Computed values

1. cubic Laves phase Al2Lu (space group Fd-3m, #227): PBEsol atomic volume 19 Å³ per atom
2. Al3As5In3P (space group P3m1, #156), -3% biaxial strain parallel to (0001): LDA atomic volume 23 Å³ per atom
3. CoNiSi4 (space group C2/m), -1.5% biaxial strain in the (001) plane: PBEsol atomic volume 12 Å³ per atom
4. orthorhombic PW: PBE atomic volume 15 Å³ per atom; vs measured: volume = 14.39 Å³/atom (diffraction)
5. HfO3Sr (space group Imma, #74), -0.5% uniaxial deformation along [100]: PET-MAD-S 1.6 (machine-learned potential) atomic volume 14 Å³ per atom
6. MnFePtNi (space group P4mm), -2.4% biaxial strain in the (110) plane: MACE-MPA-0 (machine-learned potential) atomic volume 13 Å³ per atom
7. FeOs2Sn (space group Fm-3m, #225): PBEsol atomic volume 15 Å³ per atom
8. Cl2IRb3 (space group P-6m2, #187): LDA atomic volume 36 Å³ per atom
9. SSeSn (space group Cm, #8), +1% biaxial strain parallel to (001): PET-OMat-S+D3(BJ) (machine-learned potential) atomic volume 25 Å³ per atom
10. IrO8Ru3 (space group P2/m, #10): PBE atomic volume 11 Å³ per atom
11. CuPt (space group P4/mmm, #123), pressure: 12 GPa: PBE atomic volume 13 Å³ per atom
12. CuAu-ordered In0.5Ga0.5P: PET-MAD-S 1.6 (machine-learned potential) atomic volume 23 Å³ per atom
13. Hf2NbO8Zr (space group P-4m2, #115), +1% biaxial strain parallel to (110): PBEsol atomic volume 11 Å³ per atom
14. DyFeLi12 (space group Fm-3c, #226): PBE atomic volume 19 Å³ per atom
15. FPPbSn (space group Amm2, #38), pressure: 2 GPa: PBEsol atomic volume 21 Å³ per atom
16. ordered InP0.5Sb0.5 (space group R3m, #160), pressure: 2 GPa: MACE-MPA-0 (machine-learned potential) atomic volume 30 Å³ per atom
17. CdEu2MgP3 (space group C2/m, #12): PBE+U atomic volume 24 Å³ per atom
18. VWO5 (space group I4mm): r2SCAN atomic volume 16 Å³ per atom
19. Al3CuNi (space group P3m1, #156): PET-OMAD-S (machine-learned potential) atomic volume 14 Å³ per atom
20. AsInO4 (space group Cmmm, #65): PBEsol atomic volume 11 Å³ per atom
21. ordered Mg0.75Cd0.125Zn0.125O (space group P2/m, #10), +1% biaxial strain parallel to (010): vdW-DF-C09 atomic volume 10 Å³ per atom
22. ordered ZnS0.5Se0.5 (space group P-4m2, #115), +2% biaxial strain parallel to (001): LAK atomic volume 22 Å³ per atom
23. Co9NbTaTi (space group P4mm, #99), -2% biaxial strain parallel to (001): PW91 atomic volume 12 Å³ per atom
24. ordered WS0.5Se1.5 (space group C2/m, #12), +3% biaxial strain parallel to (100): GFN1-xTB (tight binding) atomic volume 19 Å³ per atom
25. SSeZr (space group R3m, #160): LDA atomic volume 22 Å³ per atom
26. S2Se6Sn3Ti (space group P3m1, #156), pressure: 1.5 GPa: PET-MAD-S 1.6+D3(BJ) (machine-learned potential) atomic volume 23 Å³ per atom
27. HgBe3S4 (space group Pm), at 4.5 GPa: PET-MAD-S 1.6 (machine-learned potential) atomic volume 16 Å³ per atom
28. BiTe (space group Fm-3m, #225): SCAN atomic volume 33 Å³ per atom; vs measured: volume = 33.85 Å³/atom (diffraction)
29. ClCuMgP (space group Pmm2, #25), +1.5% uniaxial deformation along [100]: SevenNet-0 (machine-learned potential) atomic volume 21 Å³ per atom
30. PtRu2 (space group C2/c, #15): PET-MAD-S 1.6 (machine-learned potential) atomic volume 14 Å³ per atom
31. CaPbTi2O6 (space group P4/mmm): PBE atomic volume 12 Å³ per atom
32. Ag3Co2Cu (space group P2/m, #10), pressure: 1.5 GPa: MACE-MPA-0 (machine-learned potential) atomic volume 15 Å³ per atom